DFT results

BInSb2 (No. 160) by PET-MAD-S 1.6 (machine-learned potential) -> volume 25.7 Å³ per atom
GeO6Si2 (No. 5), -2% biaxial strain in the (001) plane by PET-MAD-S 1.6 (machine-learned potential) -> volume 12.6 Å³ per atom
Ge3Si (No. 156), -1.5% biaxial strain in the (0001) plane by r2SCAN -> volume 21.4 Å³ per atom
AlFeLa2O6 (No. 148), +1.5% biaxial strain in the (0001) plane by PBEsol -> volume 11.1 Å³ per atom
berlinite (aluminum phosphate) (No. 152), +1.5% uniaxial strain along [11-20] by LDA -> volume 12.3 Å³ per atom; vs measured: unstrained AlPO4 (P3121): volume 12.86 Å³/atom (diffraction)
Cu6GeZn (No. 187), -1.6% biaxial strain in the (0001) plane by PET-OMAD-S (machine-learned potential) -> volume 11.7 Å³ per atom
O2SeSr3 (No. 164) by MACE-MPA-0+D3(BJ) (machine-learned potential) -> volume 21.1 Å³ per atom
GaN3ScY (No. 15) by PBE -> volume 12.2 Å³ per atom
L10 iron platinum (No. 123) by PBEsol -> volume 13.4 Å³ per atom; vs measured: volume 13.70 Å³/atom (diffraction)
As5B3In2 (No. 44) by PBE+D3 -> volume 18.9 Å³ per atom
face-centered cubic ruthenium by PBEsol -> volume 13.4 Å³ per atom; vs measured: Ru (P63/mmc): volume 13.55 Å³/atom (diffraction)
AgAuLi2Sn2 (No. 187), -1% biaxial strain in the (0001) plane by LDA -> volume 18.1 Å³ per atom
BiHgO2 (No. 99) by PET-MAD-S 1.6 (machine-learned potential) -> volume 18.5 Å³ per atom
N8Si3Zr3 (No. 44) by PET-OMat-S+D3(BJ) (machine-learned potential) -> volume 11.5 Å³ per atom
HfO8Ti3 (No. 65), +1% biaxial strain in the (001) plane by GFN1-xTB (tight binding) -> volume 9.8 Å³ per atom
GaLi2SbZn2 (No. 6), -3.6% biaxial strain in the (001) plane by PBE -> volume 17.5 Å³ per atom
AlInO3 (No. 167), -1% biaxial strain in the (0001) plane by PBE -> volume 10.1 Å³ per atom
CNNbZr (No. 156) by PET-OMat-S (machine-learned potential) -> volume 11.8 Å³ per atom
Y2ScGaN4 (R3m) by PET-OMat-S+D3(BJ) (machine-learned potential) -> volume 12.3 Å³ per atom
CdZn3O4 (Cm), +0.75% biaxial strain in the (001) plane by SevenNet-l3i5 (machine-learned potential) -> volume 13.6 Å³ per atom
CoMn2Pd (No. 123), +1% uniaxial strain along [001] by SevenNet-l3i5 (machine-learned potential) -> volume 13.5 Å³ per atom
SrPbZrTiO6 (P4mm) by PBEsol -> volume 13.2 Å³ per atom
α-germanium telluride, at 3 GPa by LDA -> volume 24.6 Å³ per atom; vs measured: GeTe (Fm-3m) at ambient pressure: volume 27.16 Å³/atom (diffraction)
InN (P-6m2) by AM05 -> volume 13.4 Å³ per atom; vs measured: InN (P63mc): volume 15.39 Å³/atom (diffraction)
MgAgAs-type AuLuSn by MACE-MPA-0 (machine-learned potential) -> volume 24.4 Å³ per atom; vs measured: volume 23.58 Å³/atom (diffraction)
Cu6TaTi (No. 25) by EAM (force field) (remark: doubtful: it relaxed to a cell whose proportions differ from the given one's by over 8%) -> volume 12.9 Å³ per atom
YLuSi2O7 (C2/m), -0.5% biaxial strain in the (100) plane by r2SCAN -> volume 12.8 Å³ per atom
silver ferrite (AgFeO2) (No. 63) by PET-OMat-S (machine-learned potential) -> volume 12.9 Å³ per atom; vs measured: AgFeO2 (R-3m): volume 12.39 Å³/atom (diffraction)
Al2N7Sc5 (No. 12) by PBEsol -> volume 10.4 Å³ per atom
mercury(I) tellurite (Hg2TeO3) (No. 28), at 0.5 GPa by PBE+D3(BJ) -> volume 19.4 Å³ per atom; vs measured: Hg2TeO3 (Pma2) at ambient pressure: volume 19.69 Å³/atom (diffraction)
Cs2AuInCl6 (Pmn21), at 2 GPa by PET-OMat-S (machine-learned potential) -> volume 29.2 Å³ per atom
AlGa2InO6 (No. 8), at 3 GPa by MACE-MPA-0+D3(BJ) (machine-learned potential) -> volume 11.0 Å³ per atom